AM05 gives Pt3AlNi4 [Pmm2] a N(E) within ~0.2 eV of EF of 1.323 states/eV per atom, a spin polarisation in the vicinity of the Fermi level of -59.28 % and a largest on-site spin moment of 0.703 μB.

r2SCAN+rVV10 gives GaB2N2Sb [Fmm2] a N(E) within ~0.2 eV of EF of 0.181 states/eV per atom.

DFT (PBEsol) predicts that a two-dimensional crystal of VS2 (lattice parameters set to TaS2 values) has a N(E) within ~0.2 eV of EF of 0.507 states/eV per atom, a spin polarisation in the vicinity of the Fermi level of 20.44 % and a largest on-site spin moment of 0.861 μB.

r2SCAN meta-GGA predicts that Ag2O [R-3m] (+2.4% biaxial strain in the (0001) plane) has a N(E) within ~0.2 eV of EF of 0.617 states/eV per atom, a strain energy per atom of 3.136 meV atom⁻¹ and a mean in-plane stress σ∥ (positive = tensile) of 1.546 GPa.

WC predicts that Ti4InN2S [No. 187] ((11-20) in-plane biaxial strain of -1.2%) has a N(E) within ~0.2 eV of EF of 0.526 states/eV per atom.

DFT (PBEsol) gives InYPd5AsP [No. 99] a N(E) within ~0.2 eV of EF of 0.430 states/eV per atom.

r2SCAN+rVV10 gives Sc4Ni3In [No. 166] (lattice parameters set to Sc4Pd3In values) a N(E) within ~0.2 eV of EF of 0.650 states/eV per atom.

optPBE-vdW predicts that Gd3O [P6322] has a N(E) within ~0.2 eV of EF of 1.458 states/eV per atom, a spin polarisation in the vicinity of the Fermi level of -57.05 % and a largest on-site spin moment of 6.936 μB.

r2SCAN meta-GGA predicts that SrAuBi [No. 160] has a N(E) within ~0.2 eV of EF of 0.145 states/eV per atom and an energy relative to the P-6m2 phase of 0.39 meV atom⁻¹.

MVS gives ZrSi2 [No. 63] (under uniaxial strain of +0.75% in the [100] direction) (remark: doubtful: the k-mesh, or the interpolation on it, may be too coarse) a N(E) within ~0.2 eV of EF of 0.227 states/eV per atom.

MS2 predicts that ZrWMn4 [F-43m] has a N(E) within ~0.2 eV of EF of 1.269 states/eV per atom.

r2SCAN meta-GGA gives Ag5Cu3 [No. 107] (under uniaxial strain of -3% in the [100] direction) a N(E) within ~0.2 eV of EF of 0.251 states/eV per atom, a strain energy per atom of 2.967 meV atom⁻¹ and a uniaxial stress (+ tensile, − compressive) of -1.886 GPa.

HSE06 hybrid DFT gives CoCu2Al4 [No. 65] a N(E) within ~0.2 eV of EF of 0.195 states/eV per atom.

DFT (PBEsol) gives MgCu4P2 [R-3m] a N(E) within ~0.2 eV of EF of 0.156 states/eV per atom.

WC gives V4GaC2As [No. 187] a N(E) within ~0.2 eV of EF of 0.556 states/eV per atom.

SCAN gives Co7Sn [Fm-3m] a N(E) within ~0.2 eV of EF of 0.520 states/eV per atom, a spin polarisation in the vicinity of the Fermi level of -21.70 % and a largest on-site spin moment of 1.643 μB.

DFT-LDA gives Ti4MnAu3 [No. 123] (lattice parameters set to Ti4MnCu3 values) a N(E) within ~0.2 eV of EF of 1.003 states/eV per atom and a largest on-site spin moment of 0.000 μB.

r2SCAN meta-GGA gives TiV2Mo [No. 71] a N(E) within ~0.2 eV of EF of 1.294 states/eV per atom, a ⟨vF⟩ of 3.065 10⁵ m/s, a polycrystalline shear modulus in the Voigt-Reuss-Hill approximation of 58.64 GPa, a VRH-averaged elastic modulus E of 158.7 GPa, a Hill-averaged Poisson ratio of 0.353 and a longitudinal wave velocity of the polycrystalline aggregate of 6.104 km/s.

HSE03 gives Cs2AgPbBr5Cl [No. 107] a N(E) within ~0.2 eV of EF of 0.135 states/eV per atom.

optPBE-vdW predicts that Fe2Pt5Zn [No. 139] has a N(E) within ~0.2 eV of EF of 0.794 states/eV per atom, a spin polarisation in the vicinity of the Fermi level of 3.89 % and a largest on-site spin moment of 2.829 μB.

LAK predicts that NiPtCuAl3 [No. 25] (under an applied pressure of 5 GPa) has a N(E) within ~0.2 eV of EF of 0.400 states/eV per atom.

HISS gives AgCuZn4 [No. 12] a N(E) within ~0.2 eV of EF of 0.162 states/eV per atom.

WC predicts that ordered Ge0.5Sn0.5Ta2C2 [No. 82] has a N(E) within ~0.2 eV of EF of 0.569 states/eV per atom.

rev-vdW-DF2+SOC predicts that EuOBr [No. 129] (uniaxial strain ∥ [001]: +2.4%, transverse dimensions constant) has a N(E) within ~0.2 eV of EF of 1.763 states/eV per atom, a largest on-site spin moment of 6.035 μB and a largest magnitude of the atomic orbital moment μL of 1.120 μB.

DFT (PBEsol) predicts that Ru3Mo2C2N3 [No. 160] (under an applied pressure of 16 GPa) (remark: doubtful: the average over energy may be far from the value at the Fermi level itself, and can even change the other way) has a N(E) within ~0.2 eV of EF of 0.473 states/eV per atom.

DFT (PBEsol) gives L12 TiCo3 [Pm-3m] (+2.4% uniaxial strain along [111], other dimensions held) (remark: doubtful) a N(E) within ~0.2 eV of EF of 1.118 states/eV per atom, a spin polarisation in the vicinity of the Fermi level of -77.75 % and a uniaxial stress (+ tensile, − compressive) of 8.896 GPa.

When Ti3Cu4 (I4/mmm) is measured, the ordered moment is 0.17 μB (single crystal, for Ti, 5 K, single-crystal neutron diffraction). DFT-LDA predicts that Ti3Cu4 [No. 139] has a N(E) within ~0.2 eV of EF of 0.626 states/eV per atom and a largest on-site spin moment of 0.000 μB.

DFT-LDA gives TiWGe [No. 129] a N(E) within ~0.2 eV of EF of 0.751 states/eV per atom.

DFT (PBEsol) gives Ti4RuAu [No. 123] (lattice parameters set to Zr4RuAu values) a N(E) within ~0.2 eV of EF of 0.817 states/eV per atom.

r2SCAN meta-GGA gives Y2CoPt3Si4 [No. 115] a N(E) within ~0.2 eV of EF of 0.384 states/eV per atom, a spin polarisation in the vicinity of the Fermi level of 10.99 %, a polycrystalline shear modulus in the Voigt-Reuss-Hill approximation of 64.04 GPa, a VRH-averaged elastic modulus E of 169.6 GPa, an elastic tensor component C11 of 244.5 GPa and an elastic tensor component C12 of 90.68 GPa.

HSE06 hybrid DFT gives LaPb2 [No. 65] a N(E) within ~0.2 eV of EF of 0.413 states/eV per atom.

GAM gives ScSi2 [No. 63] (remark: doubtful: it relaxed to a cell whose proportions differ from the given one's by over 8%) a N(E) within ~0.2 eV of EF of 0.336 states/eV per atom.